First-principles data

| formula | symmetry | case | functional | ionization potential [eV] | measured |
|---|---|---|---|---|---|
| CaFe2(P2O7)2 | P-1 | (112) surface, ending in O over O and O, from the bulk band edges | HSE | 10.02 | - |
| rhombohedral CrWF₆ | R3̄ | (011̄2) surface, top layer F, then 2 F, from the bulk band edges | r2SCAN+U | 6.47 | - |
| tetragonal BeZnSi₂As₄ | I4̄ | (110) surface, top layer BeSiAs₂, then ZnSiAs₂, from the bulk band edges | HSE | 5.58 | - |
| Ca2MnHfO6 | P21/c | (010) surface, ending in O over O and Ca, from the bulk band edges | r2SCAN+U | 6.93 | - |
| hexagonal La₃FeSiS₇ | P6₃ | (112̄0) surface, top layer La, then La and S, from the bulk band edges | HSE | 2.88 | - |
| triclinic SrRuF₆ | P1̄ | (011̄) surface, top layer F, then F, F and SrRu, from the bulk band edges | HSE | 8.39 | - |
| CdSbS2Br | C2/m | (001) surface, ending in S over Sb, from the bulk band edges | HSE | 5.99 | - |
| hexagonal lanthanum fluoroselenide | P6₃/mmc | (101̄1) surface, top layer half a layer of Se, then F, from the bulk band edges | r²SCAN | 6.08 | - |
| Ba4YSbO8 | Cmmm | (010) surface, ending in O over Ba2O, from the bulk band edges | HSE | 4.56 | - |
| Hg2CdSeS2 | Cmc21 | (100) surface, ending in HgS over CdSe, from the bulk band edges | HSE | 5.49 | - |
| V2WO6 | P42/mnm | (100) surface, ending in 3 O over V2W, from the bulk band edges | r2SCAN+U | 6.34 | - |
| rhombohedral Ca₂ZrSnO₆ | R3 | (112̄0) surface, top layer O, then O and O, from the bulk band edges | HSE | 7.47 | - |
| monoclinic Ag₂HfTe₃ | C2/m | (100) surface, top layer Ag, then Te, from the bulk band edges | r2SCAN+rVV10 | 4.71 | - |
| tetragonal Sr₅As₂OS | P4/mmm | (101) surface, top layer half a layer of Sr₂O, then Sr, from the bulk band edges | r2SCAN+rVV10 | 2.39 | - |
| AgMg2GaTe4 | I-42m | (101) surface, ending in half a plane of Ag over Te, from the bulk band edges | r2SCAN+rVV10 | 5.50 | - |
| triclinic K₃Os(SO₂)(CN)₄·H₂O | P1̄ | (010) surface, top layer H, then OH (out of ONH), N (out of ONH) and KC, from the bulk band edges | r2SCAN+rVV10 | 5.48 | - |
| orthorhombic C₇H₈BNO₂ | P2₁2₁2₁ | (010) surface, top layer H (out of H₂N), then 2 H (out of H₂O), C (out of CH), C₂H (out of C₃H₂), O, CH (out of C₃H₂), H (out of CH), 2 C, B, H, O (out of H₂O), HN (out of H₂N) and C, from the bulk band edges | HSE | 6.43 | - |
| monoclinic antimony(III) selenide | C2/m | (201) surface, top layer Se, then Se, Sb, Sb and Se, from the bulk band edges | HSE | 5.52 | Sb2Se3 (orthorhombic, Pbnm setting, Pnma): ionisation energy 5.13 eV ((100) face, XPS valence band edge and secondary electron cut-off) |
| Sn2P2Se6 | P21/c | (010) surface, ending in Se over half a plane of Se and Sn, from the bulk band edges | HSE | 5.79 | - |
| gallogermanate bromide sodalite (Na₄Ga₃Ge₃O₁₂Br) | - | (211) surface, top layer half a layer of O, then O, half a layer of Na, NaGaGeO (out of NaGaGeO₂) and 2 O, from the bulk band edges | HSE | 8.34 | - |
| tetragonal AgMg₂GaS₄ | I4̄2m | (110) surface, top layer S, then 2 Mg, from the bulk band edges | r²SCAN | 6.22 | - |
| monoclinic sodium strontium orthoborate | P2₁/c | (100) surface, top layer O, then O and NaSrB, from the bulk band edges | r²SCAN | 5.63 | - |
| wurtz-stannite AgCd₂GaSe₄ | - | (010) surface, top layer Se, then Ag, from the bulk band edges | HSE | 6.36 | - |
| orthorhombic CaInAlS₄ | Cmcm | (010) surface, top layer 2 S, then InAl, from the bulk band edges | HSE | 7.49 | - |
| tetragonal ordered Cd₀.₅Zn₀.₅Se | P4̄m2 | (001) surface, top layer half a layer of Cd, then Se, from the bulk band edges | HSE | 5.74 | - |
| tetragonal Cu₂GaBSe₄ | I4̄ | (102) surface, top layer Se, then Cu₂GaBSe₂, from the bulk band edges | r²SCAN | 5.12 | - |
| monoclinic Cd₃O₂S | Cc | (101) surface, top layer Cd, then CdO₂S, from the bulk band edges | r²SCAN | 6.07 | - |
| hexagonal KZnAs | P6₃/mmc | (112̄0) surface, top layer half a layer of KZnAs, then KZnAs, from the bulk band edges | HSE | 3.94 | - |
| cubic potassium hydride | Fm3̄m | (110) surface, top layer half a layer of KH, then KH, from the bulk band edges | r²SCAN | 4.13 | - |
| trigonal SrZnPdF₆ | P312 | (112̄0) surface, top layer F, then F and F, from the bulk band edges | r²SCAN | 7.39 | - |
| monoclinic Ga(SO₄)F | C2/c | (101̄) surface, top layer O, then GaSO₂F, from the bulk band edges | HSE | 9.96 | - |
| rhombohedral NiGeO₃ | R3̄ | (101̄4) surface, top layer O, then 2 O, from the bulk band edges | r2SCAN+U | 7.73 | - |